First-principles data

We ran G0W0 and the Bethe-Salpeter equation, for the lowest exciton, which may be dark or indirect on spinel ZnGa2O4 (space group Fd-3m) (on the r2SCAN structure) (remark: estimated for the indirect exciton, with the direct one at 5.00 eV) and found that its calculated optical band gap energy is 4.75 eV.

When Cr3C2 (space group Pnma) is calculated with DFT (PBEsol), the single-crystal elastic constant C33 is 541 GPa, the single-crystal elastic constant C44 is 254 GPa and the single-crystal elastic constant C66 is 265 GPa.

Measurements on La10OSe14 (I41/acd) find a volume of 26.52 Å³/atom (153 K, diffraction). When La10OSe14 (space group I4_1/acd) is calculated with rev-vdW-DF2, the cell volume per atom is 26.5 A^3/atom.

As measured, MgF2 (P42/mnm) has a C33 of 204.9 GPa (single crystal, 300 K), a C44 of 55.2 GPa (single crystal, 298 K, ultrasonic pulse) and a C66 of 97.8 GPa (single crystal, 298 K, ultrasonic pulse). When rutile MgF2 (space group P42/mnm) is calculated with vdW-DF-cx, the single-crystal elastic constant C33 is 191 GPa, the single-crystal elastic constant C44 is 52.0 GPa and the single-crystal elastic constant C66 is 91.6 GPa.

We ran MS2 on cyanospinel K2Hg(CN)4 and found that its isotropic modulus of rigidity is 3.04 GPa, its polycrystalline Young's modulus E is 8.60 GPa, its ν (polycrystalline) is 0.414, its single-crystal elastic constant C11 is 22.1 GPa, its single-crystal elastic constant C12 is 13.9 GPa and its single-crystal elastic constant C13 is 13.9 GPa.

Experimentally, FeGe (P6/mmm) has a = 4.993, c = 4.053 Å (B35 (CoSn-type) kagome, single crystal, 270 K, synchrotron single-crystal XRD). When hexagonal FeGe is calculated with B3LYP, the unit-cell parameter a is 5.137 Å and the c is 4.277 Å.

Experimentally, ZrC (Fm-3m) has a volume of 12.98 Å³/atom (298 K, diffraction). We ran PET-MAD (a learned potential that was trained on r2SCAN), at its own relaxed structure and not DFT's on rock-salt ZrC (space group Fm-3m) and found that its cell volume per atom is 13.2 A^3/atom.

When Pb3(B3O7)(NO3) (space group Pnma) is calculated with LAK, the calculated minimum direct band gap is 3.54 eV.

We ran PBEsol+U on spinel CoCr2O4 (space group Fd-3m) (remark: on the crystal relaxed again in that) and found that its static k value is 11.0.

Experimentally, KMgF3 (Pm-3m) has a volume of 12.67 Å³/atom (diffraction). When perovskite KMgF3 is calculated with vdW-DF-cx, the cell volume per atom is 12.9 A^3/atom.

In experiments on LaOBr (P4/nmm), the volume is 21.31 Å³/atom (diffraction). When LaOBr (space group P4/nmm) is calculated with PBE0, the cell volume per atom is 23.3 A^3/atom.

When clinopyroxene LiCrGe2O6 (space group P2_1/c) is calculated with DFT-LDA, the bulk modulus B is 117 GPa.